Computed values

HSE predicts that the (001) facet of Pt2SrS4 in P2_1/m (terminated by half a layer of Sr2S2, with S beneath, from the bulk band edges) has an ionisation energy of 4.1 eV.
r²SCAN predicts that the (001) surface of CaZnF4 in I41/a (ending in 2 F over CaZn, from the bulk band edges) has an ionisation energy of 9.0 eV.
r²SCAN predicts that the (110) facet of ordered Mg0.5Zn0.5S in Pmc2_1 (MgZnS2-terminated, with MgZnS2 beneath, from the bulk band edges) has an ionisation energy of 6.5 eV.
r²SCAN predicts that the (110) facet of SnMg2GeP4 in I-4 (MgGeP2-terminated, with P beneath, from the bulk band edges) has an ionisation energy of 5.7 eV.
HSE predicts that the (100) facet of C2H6O6P2Pu in P2_1/c (H-terminated, with 2 H beneath, from the bulk band edges) has an ionisation energy of 7.0 eV.
r2SCAN+rVV10 gives the (001) facet of Bi3AsTe3 in P2_1/m (BiAsTe-terminated, with Bi beneath, from the bulk band edges) an ionisation energy of 4.8 eV.
HSE gives the (0001) surface of K3Mo2Br9 in P63/m (ending in K over 3 Br, from the bulk band edges) an ionisation energy of 6.3 eV.
HSE predicts that the (001) surface of BaSrHf2O6 in I-42m (ending in BaSrO2 over Hf2O4, from the bulk band edges) has an ionisation energy of 4.8 eV.
r²SCAN gives the (001) facet of cryolite-type GaNa3F6 (Na-terminated, with F beneath, from the bulk band edges) an ionisation energy of 8.0 eV.
HSE predicts that the (11-1) facet of SnLi2Se3 in Cc (Sn-terminated, with Li beneath, from the bulk band edges) has an ionisation energy of 6.4 eV.
r²SCAN gives the (011) facet of Al2La4O9 in P2_1/c (O-terminated, with O and 2 Al beneath, from the bulk band edges) an ionisation energy of 5.8 eV.
HSE gives the (11-23) facet of beta-LaSc3B4O12 in R32 (O-terminated, with 2 O and B beneath, from the bulk band edges) an ionisation energy of 7.3 eV.
r²SCAN predicts that the (001) facet of Nb4O5 in P4_2/nmc (terminated by 2 Nb, with 5 O beneath, from the bulk band edges) has an ionisation energy of 4.1 eV.
HSE gives the (010) surface of Bi6Cr2O15 in Ccc2 (ending in O over Bi, from the bulk band edges) an ionisation energy of 7.1 eV.
r²SCAN gives the (100) surface of ErSF in P4/nmm (ending in ErSF over ErSF, from the bulk band edges) (remark: 4f levels left out) an ionisation energy of 5.8 eV.
HSE predicts that the (0001) facet of WSeS in P-6m2 (S-terminated, with W beneath, from the bulk band edges) has an ionisation energy of 5.4 eV.
HSE predicts that the (001) facet of V2Cu2O7 in P-1 (Cu-terminated, with O beneath, from the bulk band edges) has an ionisation energy of 7.8 eV.
r2SCAN+rVV10 gives the (11-1) facet of K4GeP4S12 in C2/c (S-terminated, with half a layer of K, S, S and K beneath, from the bulk band edges) an ionisation energy of 5.5 eV.
r²SCAN predicts that the (111) facet of NaIO2F2 in Cmcm (terminated by half a layer of NaF2, with O beneath, from the bulk band edges) has an ionisation energy of 7.5 eV.
r²SCAN gives the (010) facet of MoO3 in Cmcm (terminated by 2 O, with Mo beneath, from the bulk band edges) an ionisation energy of 8.3 eV. In experiments on MoO3 (Pnma), the ionisation energy is 9.5 eV.
r²SCAN gives the (110) facet of InCuSeS in I2_12_12_1 (S-terminated, with CuIn beneath, from the bulk band edges) an ionisation energy of 5.1 eV.
HSE gives the (10-10) facet of HgRb6Se4 in P6_3mc (Rb-terminated, with 2 Rb beneath, from the bulk band edges) an ionisation energy of 3.3 eV.
HSE gives the (0001) facet of nitratine (NaNO3) in R-3c (terminated by half a layer of Na, with NO3 beneath, from the bulk band edges) an ionisation energy of 7.2 eV.
r2SCAN+U+rVV10 predicts that the (10-11) facet of CoBr2 in P-3m1 (Br-terminated, with Co beneath, from the bulk band edges) has an ionisation energy of 7.5 eV.
HSE predicts that the (111) facet of GaY3S6 in Cmc2_1 (Y-terminated, with S beneath, from the bulk band edges) has an ionisation energy of 6.3 eV.
r²SCAN predicts that the (110) surface of sulvanite Cu3NbSe4 in P-43m (ending in half a plane of Cu2Se2 over CuNbSe2, from the bulk band edges) has an ionisation energy of 4.8 eV.
r2SCAN+U gives the (01-1) surface of Mn(PO4)F in P-1 (ending in half a plane of O over P, half a plane of O and 2 O, from the bulk band edges) an ionisation energy of 8.4 eV.
HSE predicts that the (101) surface of Ge2SeS in P21/m (ending in Ge over Ge, from the bulk band edges) has an ionisation energy of 5.2 eV. Experimentally, Ge2SeS (alloy, Pnma) has an ionisation energy of 5.6 eV (XPS).
r²SCAN predicts that the (10-1) facet of IrCa3O6 in P2_1/c (O-terminated, with O beneath, from the bulk band edges) has an ionisation energy of 5.8 eV.
r²SCAN gives the (103) facet of Sc2Se3 in Fddd (Sc2Se3-terminated, with Sc2Se3 beneath, from the bulk band edges) an ionisation energy of 5.5 eV.
r²SCAN predicts that the (210) surface of CsLiCdP2O7 in Pmc21 (ending in half a plane of O over half a plane of Cs2Li4O4, half a plane of O and O, from the bulk band edges) has an ionisation energy of 6.9 eV.
HSE gives the (101) surface of RbBaMnO4 in Pnma (ending in 2 O over Rb, from the bulk band edges) an ionisation energy of 5.4 eV.